We ran PBE on a neutral Au-on-Li antisite (Au(Li)) (next to 3 As, 4 Au, 3 Ga and 4 Li) in rhombohedral GaAu2Li4As (space group R3m, rhombohedral) (32-atom cell, from the pure elements) (remark: doubtful: it includes the strain energy of another functional's geometry) and found that its formation energy is 1.0 eV. We ran PBE on a neutral missing N atom (v(N)) (site 1 of 2) in triclinic In4N2PSb (space group P1, triclinic) (32-atom cell, from the pure elements) (remark: doubtful: it includes the strain energy of another functional's geometry) and found that its formation energy is -1.4 eV. When the (100) surface plane of orthorhombic Si2CGe (space group Pmn2_1, orthorhombic) (8.4 Å film) is calculated with PBEsol, the electron affinity is 4.6 eV. We ran PBE0@PBE on a sheet of WMoS4 (space group Pmma) (3 layers) and found that its calculated band gap is 2.2 eV. Measurements on WMoS4 (alloy, P63/mmc) find a band gap of 2.2 eV (1 layer, 300 K, scanning tunnelling spectroscopy). When the (110) surface plane of tetragonal WZrTe8 (space group P422, tetragonal) (18.3 Å film) is calculated with PBEsol, the work function is 4.0 eV. When a sheet of GeH (space group P-3m1) (2 layers) is calculated with r2SCAN+rVV10, the cleavage energy is 0.2 J/m². When a two-dimensional structure of Sn2Ge2Se5O3 is calculated with PET-MAD-S 1.6 (machine-learned potential) (remark: doubtful: the cell and its end members may not have kept one structure), the energy of mixing from SnGeO4 and SnGeSe4 as such sheets is 188.1 meV/atom. We ran PBEsol+D3(BJ) on the (11-20) surface plane of rhombohedral antimony (space group R-3m, rhombohedral) (6.6 Å film) (remark: doubtful: it includes the strain energy of another functional's geometry) and found that its surface energy is 0.8 J/m². We ran optB88-vdW on a neutral missing Mo atom (v(Mo)) in monoclinic Mo2TiWTe8 (space group Cm, monoclinic) (24-atom cell) and found that its density of states within about 0.4 eV of the Fermi level is 0.630 states/eV per atom. We ran PBEsol on InGa2B2P5 (space group I-4m2) and found that its elastic constant C13 is 69.48 GPa, its elastic constant C33 is 195.3 GPa, its elastic constant C44 is 76.34 GPa, its Poisson's ratio (Hill average) is 0.245, its Vickers hardness (empirical estimate) is 9.558 GPa and its longitudinal speed of sound in a polycrystal is 6.716 km/s. When rhombohedral Sn6CuAu5 (space group R-3, rhombohedral) is calculated with PET-OMAD-S (machine-learned potential), the bulk modulus is 85 GPa. We ran PBEsol on hexagonal Mg7Li (space group P-6m2, hexagonal) and found that its calculated band gap is 0.0 eV. When the (110) surface plane of cubic SnGe (space group F-43m, cubic) (6.5 Å film, hydrogen-capped) is calculated with HSE06, the ionization potential is 5.0 eV. We ran PBE on the (110) surface plane of cubic NiVSi (space group F-43m, cubic) (7.7 Å film) and found that its electron affinity is 4.8 eV. We ran PET-MAD-S 1.6 (machine-learned potential) on an In-for-Ge substitution (In(Ge)) in orthorhombic GeSiO4 (space group Cmmm, orthorhombic) (under +1.6% of biaxial strain in the (001) plane ({001} on the underlying tetragonal axes), 1 in 4) and found that its substitution energy is 3.0 eV. When a neutral missing Ta atom (v(Ta)) in a sheet of tantalum diselenide (36-atom cell) is calculated with PBE, the work function is 5.4 eV. We ran r2SCAN+D3(BJ)-ATM on In4Ga4As4Bi3Sb (space group R3m) and found that its formation energy is -0.2 eV per atom. We ran PBEsol on orthorhombic NbZrHfN3 (space group Imm2, orthorhombic) and found that its volume is 11 Å³ per atom. When the (100) surface plane of orthorhombic AlYGe (space group Cmcm, orthorhombic) (6.1 Å film) is calculated with LDA, the calculated band gap is 0.0 eV. We ran r2SCAN+D3(BJ) on the (110) surface plane of nantokite (copper(I) chloride) (7.5 Å film) and found that its ionization potential is 5.4 eV. We ran PBEsol on Pb substituting for Sc in a sheet of ScSbS3 (25% Pb) and found that its height between the outermost atoms is 6.241 Å, its mean distance from the doped site to its 6 nearest neighbours is 2.836 Å and its change in area per atom is 2.624 %. When a two-dimensional structure of trigonal platinum disulfide (space group P-3m1, trigonal) (3 layers) is calculated with PBE+D3(BJ), the ionization potential is 5.4 eV. When the (010) surface plane of orthorhombic Pt2GeSi (space group Pmc2_1, orthorhombic) (11.9 Å film) is calculated with PET-MAD-S 1.6 (machine-learned potential), the surface energy is 1.8 J/m². When a N-for-O substitution (N(O)) (site 1 of 3) in trigonal Al2LuScO6 (space group P-3m1, trigonal) (1 in 18) is calculated with r2SCAN+rVV10, the substitution energy is 6.1 eV.